First-principles data

* orthorhombic C1 N2 Nb3 (space group No. 71): PBEsol density of states within about 0.2 eV of the Fermi level 0.429 states/eV per atom
* zincblende GaAs, biaxial ε_∥ = -0.75%, (001) plane: RPBE (remark: doubtful: the gap is so narrow that the bands may be crossed or inverted) theoretical smallest direct gap 0.082 eV; vs experiment: unstrained GaAs (F-43m): band gap 1.35 eV (direct)
* cubic Al3 B1 N4 (space group No. 215): HSE06 theoretical band gap 4.65 eV
* rhombohedral In1 S6 Sb3 (space group No. 160), +2.25% [11-20]/[1-100] shear strain: PBE+D3(BJ) electron effective mass 0.23 electron masses
* tetragonal O4 Sc1 Ta1 (space group No. 115): rSCAN volume 10.5 Å³ per atom
* trigonal Mo1 N2 V1 (space group No. 164): PET-OMat-S (machine-learned potential) volume 9.4 Å³ per atom
* trigonal S (space group No. 152): PBEsol shear modulus (Hill average) 6.80 GPa, Young's modulus (Hill average) 17.08 GPa, elastic constant C11 6.93 GPa, elastic constant C12 2.57 GPa, elastic constant C13 7.03 GPa; vs experiment: S (Fddd): Young's modulus 19.5 GPa; S (amorphous, glassy): shear modulus 2.1 GPa (273 K)
* rhombohedral F3 O4 P1 Sn3 (space group No. 146): PBEsol (remark: doubtful) hole mass (harmonic mean over directions) 4.360 m_e
* rhombohedral Cu2 Ge1 O6 Sn1 (space group No. 146): PBE density of states at the Fermi level 0.596 states/eV per atom, spin polarisation near the Fermi level -100 %, largest spin moment on one atom 0.660 μB
* rhombohedral Sc1 Se2 Tl1 (space group No. 166): r2SCAN volume 26.2 Å³ per atom
* B1 AlN: MACE-MPA-0 (machine-learned potential) bulk modulus 249 GPa; vs experiment: bulk modulus 304 GPa (shock compression equation of state)
* cubic H3 K1 Mn1 (space group No. 221): r2SCAN formation energy -0.19 eV per atom
* monoclinic B2 C3 Hf2 Ti3 (space group No. 8), biaxial ε_∥ = -0.5%, (010) plane: LDA density of states within about 0.2 eV of the Fermi level 0.304 states/eV per atom
* cubic Ga1 Sb1 (space group No. 216), in the unit cell of InSb: PBEsol shear modulus (Hill average) 21.89 GPa, Young's modulus (Hill average) 45.79 GPa, elastic constant C11 41.19 GPa, elastic constant C12 4.61 GPa, elastic constant C44 24.69 GPa, Poisson's ratio (Hill average) 0.046; vs experiment: unstrained Ga1 Sb1 (phase not stated): shear modulus 34.2 GPa (isotropic average); unstrained Ga1 Sb1 (sphalerite, F-43m): Young's modulus 76 GPa, Poisson's ratio 0.3
* Sb2S3, sheet: PBE lattice constant a 3.918 Å, mean distance to the nearest neighbour 2.724 Å, height between the outermost atoms 6.515 Å, shortest distance from S to its first shell of neighbours 2.678 Å, longest distance from S to its first shell of neighbours 2.906 Å
* tetragonal Co2 Pt3 Rh1 (space group No. 123), ε_[100] = -0.5%, uniaxial: PBE lattice constant c 11.41 Å, density 16.01 g/cm³, mean distance to the nearest neighbour 2.657 Å, shortest distance from Pt to its first shell of neighbours 2.643 Å, longest distance from Pt to its first shell of neighbours 2.783 Å, mean transverse strain 0.141 %